Calculated properties

ZnRhHfSc (F-43m), Ag(Rh) center, 1 in 8 by r2SCAN → unit-cell edge length a 6.567 angstrom, average distance from the dopant site to its 8 nearest neighbors 2.903 angstrom, volume change per atom 0.990 %
SnInPt2Ba (P-1) by r2SCAN → unit-cell edge length a 4.706 angstrom, b-axis lattice constant 4.889 angstrom, cell length c 10.61 angstrom
MgPb3Sn2Te6 (P-1), Bi substituting for Te (next to 3 Pb and 3 Sn), 1 in 18 by r2SCAN → unit-cell edge length a 4.494 angstrom, b-axis lattice constant 9.074 angstrom, cell length c 10.11 angstrom, average distance from the dopant site to its 6 nearest neighbors 3.171 angstrom, volume change per atom -0.316 %
RbBS2, (11-20) film, about 8 Å thick by PBEsol → unit-cell edge length a 8.892 angstrom, b-axis lattice constant 9.610 angstrom, nearest-neighbor distance averaged over all atoms 2.147 angstrom, thickness d from the bottommost to the topmost atom 6.561 angstrom
GaVHf (P4/nmm) by r2SCAN → unit-cell edge length a 3.709 angstrom, cell length c 7.282 angstrom, crystal density 9.918 g/cm3, nearest-neighbor distance averaged over all atoms 2.652 angstrom, smallest interatomic separation 2.616 angstrom
NiMo4Ta5 (P4/mmm) by r2SCAN → unit-cell edge length a 3.216 angstrom, cell length c 15.67 angstrom, crystal density 13.80 g/cm3, nearest-neighbor distance averaged over all atoms 2.753 angstrom, smallest interatomic separation 2.712 angstrom
K2IrBr6 (Fm-3m) by r2SCAN → unit-cell edge length a 10.30 angstrom, crystal density 4.564 g/cm3, nearest-neighbor distance averaged over all atoms 2.737 angstrom, smallest interatomic separation 2.479 angstrom [measured: a = 10.267 Å (200 K, neutron powder diffraction)]
CaWO4 (I41/a), Zr substituting for Ca, 12.5% Zr by r2SCAN → unit-cell edge length a 5.199 angstrom, cell length c 11.22 angstrom, average distance from the dopant site to its 8 nearest neighbors 2.229 angstrom, volume change per atom -2.723 %
Ga5Al3P5As3 (P1) by r2SCAN → unit-cell edge length a 3.914 angstrom, b-axis lattice constant 6.781 angstrom, cell length c 13.24 angstrom
Fe2MnSi (Fm-3m), Zn(Mn) center, 1 in 8 by PBEsol → unit-cell edge length a 5.522 angstrom, average distance from the dopant site to its 8 nearest neighbors 2.428 angstrom, volume change per atom 0.111 %
CSi7 (P-4m2) by r2SCAN → unit-cell edge length a 3.649 angstrom, cell length c 10.43 angstrom
CuNi3 (R-3m) by PBEsol → unit-cell edge length a 2.460 angstrom, cell length c 24.22 angstrom, crystal density 9.405 g/cm3, nearest-neighbor distance averaged over all atoms 2.447 angstrom, smallest interatomic separation 2.442 angstrom
Co3ZrTi2 (P4/mmm) by PBEsol → unit-cell edge length a 2.914 angstrom, cell length c 9.530 angstrom, crystal density 7.465 g/cm3, nearest-neighbor distance averaged over all atoms 2.525 angstrom, mean bond length at the Co site for 4-fold coordination 2.478 angstrom
Heusler AlCo2Ta, Ni(Al) center, 1 in 8 by r2SCAN (remark: doubtful) → unit-cell edge length a 5.901 angstrom, average distance from the dopant site to its 8 nearest neighbors 2.599 angstrom, volume change per atom -1.019 %
kesterite SnZnCu2Se4 (I-4), Si(Cu) center (site 1 of 2), 1 in 8 by r2SCAN → unit-cell edge length a 5.742 angstrom, cell length c 11.52 angstrom, average distance from the dopant site to its 4 nearest neighbors 2.334 angstrom, volume change per atom 2.669 %
Mo2V9 (C2/m) by r2SCAN → unit-cell edge length a 12.46 angstrom, b-axis lattice constant 4.297 angstrom, cell length c 6.489 angstrom, crystal density 7.170 g/cm3, nearest-neighbor distance averaged over all atoms 2.545 angstrom, angle between the a and c axes of the conventional cell 119.9 degrees
AlMnSi (P4/nmm) by PBEsol → unit-cell edge length a 3.789 angstrom, cell length c 5.707 angstrom, crystal density 4.460 g/cm3, nearest-neighbor distance averaged over all atoms 2.428 angstrom, mean bond length at the Si site for 9-fold coordination 2.539 angstrom
L12 Pt3Co by PBEsol → unit-cell edge length a 3.828 angstrom [measured: a = 3.84 Å (L1_2)]
TaB2 (P-3m1) by r2SCAN → unit-cell edge length a 3.088 angstrom, cell length c 3.313 angstrom
Si7CGe6 (R3), Al substituting for Si (site 2 of 3), 1 in 14 by r2SCAN → unit-cell edge length a 10.02 angstrom, cell length c 9.328 angstrom, mean dopant–nearest-neighbour distance 2.042 angstrom, volume change per atom 0.761 %
SnGe2Si13 (P-42m) by r2SCAN → unit-cell edge length a 5.542 angstrom, cell length c 11.06 angstrom
RuRh (P-3m1) by r2SCAN → unit-cell edge length a 2.707 angstrom, cell length c 8.589 angstrom, crystal density 12.43 g/cm3, nearest-neighbor distance averaged over all atoms 2.621 angstrom, smallest interatomic separation 2.589 angstrom
Mo7V5 (C2/m) by r2SCAN → unit-cell edge length a 12.98 angstrom, b-axis lattice constant 3.079 angstrom, cell length c 8.741 angstrom, crystal density 8.805 g/cm3, nearest-neighbor distance averaged over all atoms 2.640 angstrom, angle between the a and c axes of the conventional cell 90.05 degrees
Mo5NbTaP7 (P3m1), Cl(P) center (site 2 of 7), 1 in 21 by r2SCAN → unit-cell edge length a 3.260 angstrom, cell length c 22.60 angstrom, average distance from the dopant site to its 6 nearest neighbors 2.551 angstrom, volume change per atom 0.254 %
Hg5CdS6 (P1), Ag(Cd) center, 1 in 4 by r2SCAN+D3(BJ) → unit-cell edge length a 4.186 angstrom, b-axis lattice constant 6.980 angstrom, cell length c 10.21 angstrom, average distance from the dopant site to its 4 nearest neighbors 2.568 angstrom, volume change per atom -0.770 %
Sn2In2Cu (C2/c) by PBEsol → unit-cell edge length a 6.402 angstrom, b-axis lattice constant 11.50 angstrom, cell length c 6.218 angstrom
Mo3ReSe8 (Imm2), P substituting for Se (site 4 of 4), 1 in 16 by r2SCAN+D3(BJ) → unit-cell edge length a 3.294 angstrom, b-axis lattice constant 25.90 angstrom, cell length c 5.685 angstrom, average distance from the dopant site to its 3 nearest neighbors 2.399 angstrom, volume change per atom -0.925 %
Pt2HfSe4Te2 (P1) by rev-vdW-DF2 → unit-cell edge length a 3.817 angstrom, b-axis lattice constant 5.967 angstrom, cell length c 9.748 angstrom, crystal density 8.693 g/cm3, nearest-neighbor distance averaged over all atoms 2.596 angstrom, mean bond length at the Te site for 3-fold coordination 2.754 angstrom
InGa3Al3Sb7 (Imm2) by r2SCAN → unit-cell edge length a 4.393 angstrom, b-axis lattice constant 4.396 angstrom, cell length c 43.46 angstrom
CuCo9WTa (R3m), Zr(Ta) center, 1 in 4 by r2SCAN → unit-cell edge length a 5.082 angstrom, cell length c 18.65 angstrom, average distance from the dopant site to its 12 nearest neighbors 2.605 angstrom, volume change per atom 0.701 %
VNb3Ta2C3 (P3m1), Ti(V) center, 1 in 4 by r2SCAN → unit-cell edge length a 3.097 angstrom, cell length c 14.72 angstrom, average distance from the dopant site to its 3 nearest neighbors 2.146 angstrom, volume change per atom 0.638 %
LiH3O2 (C2/m), N(O) center (3-fold site), 1 in 16 by r2SCAN+D3(BJ) → unit-cell edge length a 7.303 angstrom, b-axis lattice constant 8.217 angstrom, cell length c 3.163 angstrom, mean dopant–nearest-neighbour distance 1.019 angstrom, volume change per atom 1.696 %